Calculated properties

Within DFT (r2SCAN), Ir3Ni3Ge2Si [P-62m] is found to have a formation energy of -0.3 eV per atom.
LiCa2AgF6 [R3] was studied in r2SCAN+D4, where its computed band gap equals 3.7 eV.
Within r2SCAN+rVV10, SeS [P1] (+3% biaxial strain in the (010) plane) (remark: doubtful: it relaxed to a cell whose proportions differ from the given one's by over 8%) is found to have a volume of 26 Å³ per atom.
ZrTiSi2O8 [Immm] was studied in DFT (r2SCAN), where its shear modulus (Hill average) equals 143.9 GPa, its Young's modulus (Hill average) equals 364.6 GPa, its Poisson's ratio (Hill average) equals 0.267, its longitudinal speed of sound in a polycrystal equals 9.918 km/s and its transverse speed of sound in a polycrystal equals 5.591 km/s.
Within PET-OMAD-S (machine-learned potential), ZrNbCu2Si4 [P4mm] is found to have a volume of 14 Å³ per atom.
Within DFT (r2SCAN), Sc3Bi2S [Immm] (remark: without LO-TO splitting) is found to have a highest zone-center phonon of 278 cm⁻¹.
IrRu [Pm-3m] was studied in HSE12, where its magnetic moment equals 2.0 μB per atom.
Mg2CdZn3Se6 [P3m1] was studied in DFT-PBEsol, where its elastic constant C13 equals 36.99 GPa, its elastic constant C33 equals 100.6 GPa, its elastic constant C44 equals 14.79 GPa, its Poisson's ratio (Hill average) equals 0.346, its longitudinal speed of sound in a polycrystal equals 4.143 km/s and its transverse speed of sound in a polycrystal equals 2.008 km/s.
Au2AgZn [Pm] was studied in DFT (LDA) (remark: doubtful), where its mean Fermi velocity equals 9.813 10⁵ m/s.
Within MACE-MPA-0+D3(BJ) (machine-learned potential), Sc2AlInO6 [P2_1/c] is found to have a volume of 11 Å³ per atom.
Within hybrid DFT (HSE06), ordered Sn0.5Ge2.5Pb [R3m] is found to have a density of states within about 0.2 eV of the Fermi level of 0.235 states/eV per atom.
Within PET-MAD-S 1.6 (machine-learned potential), Sn2GeSi2 [R-3m] (+0.8% biaxial strain in the (0001) plane) is found to have a volume of 26 Å³ per atom.
B2 TiRe was studied in DFT (r2SCAN), where its volume equals 15 Å³ per atom. When it is measured, the volume is 14.95 Å³/atom (diffraction).
Within DFT (r2SCAN), Ti3VC2Si2 [Pm] is found to have a mean distance from the Ti site to its 3 nearest neighbours of 2.115 Å.
Within r2SCAN+D3(BJ), vanadium dioxide [P6_3mc] is found to have a lowest optical phonon at the zone centre (negative if imaginary) of -526.9 cm⁻¹.
Within hybrid DFT (HSE06), delafossite ScCuO2 [R-3m] is found to have a formation energy of -2.6 eV per atom.